Calculated properties

a BaSrHgSn(100) slab (P4/nmm, No. 129) was studied in r²SCAN, where its surface energy equals 0.55 J/m². Measurements on CuWO4 (triclinic cuproscheelite, P-1) find an ordered moment of 0.67 μB (for Cu). CuWO4 (P-1, No. 2) was studied in r2SCAN+U (remark: the magnetic order is undecided), where its largest atomic moment equals 0.78 μB, its magnetisation equals 0.14 T and its lead of parallel spins over the best other order equals 0.0 meV per magnetic atom.